Simulation summary

Calculations on MgHg2ZnSe4 (R3m) ([0001] axis strained by +2.4%, remaining dimensions unchanged) with r2SCAN meta-GGA (remark: without LO-TO splitting) yield a highest optical phonon frequency at Γ of 286 cm^-1.
Calculations on CuZn3Te4 (P-43m) ((110) plane strained biaxially by +2%, remaining dimensions unchanged) with r2SCAN meta-GGA yield a mean nearest-neighbour distance of 2.621 angstrom, a shortest Te nearest-neighbour distance of 2.591 angstrom and a d_max from Te to its first coordination shell of 2.674 angstrom.
Calculations on CaCuF6 (R-3) with DFT (PBEsol) yield a spin polarization near E_F of 99.97 %, an elastic constant C11 of 28.88 GPa, an elastic constant C12 of 6.00 GPa, an elastic constant C13 of 19.16 GPa, an elastic constant C33 of 58.32 GPa and an elastic constant C44 of 26.36 GPa.
With r2SCAN meta-GGA, we obtain for CuAl2AsS2 (I-4m2) (same cell size and shape as CuGa2AsS2) a calculated energy gap of 1.28 eV.
Calculations on HfMo2Se2Te4 (P-6m2) with AK13 yield a calculated energy gap of 0.00 eV.
Calculations on KAu2PSe4 (I222) (at 4.5 GPa) with r2SCAN meta-GGA (remark: without LO-TO splitting) yield a highest optical phonon frequency at Γ of 431 cm^-1.
With HSE06 hybrid DFT, we obtain for ScO2 (C2/m) (+3% uniaxial strain along [100]) a calculated energy gap of 5.22 eV.
Calculations on LuInTa2O8 (Cm) with SevenNet-0 (machine-learned potential) yield a formation energy of -2.83 eV atom⁻¹.
Calculations on rutile GeO2 (P42/mnm) with vdW-DF-C09 yield an atomic volume of 9.7 Å³ per atom. Experimentally, it has a volume of 9.22 Å³/atom (diffraction).
With r2SCAN meta-GGA, we obtain for ZrNiCuAl (F-43m) an elastic constant C44 of 61.32 GPa, a VRH Poisson's ratio of 0.345, a longitudinal wave velocity of the polycrystalline aggregate of 5.688 km/s, a shear sound speed (polycrystalline) of 2.766 km/s and a Debye temperature from elastic wave velocities of 379.9 K.
Calculations on CaZn2Ga2N4 (Cm) with evGW@r²SCAN yield a calculated smallest valence-to-conduction band gap at the same k-point of 2.482 eV.
Calculations on Be2STe (I-42d) ((001) in-plane biaxial strain of +2.4%) with GAM yield a static ε_r of 9.0.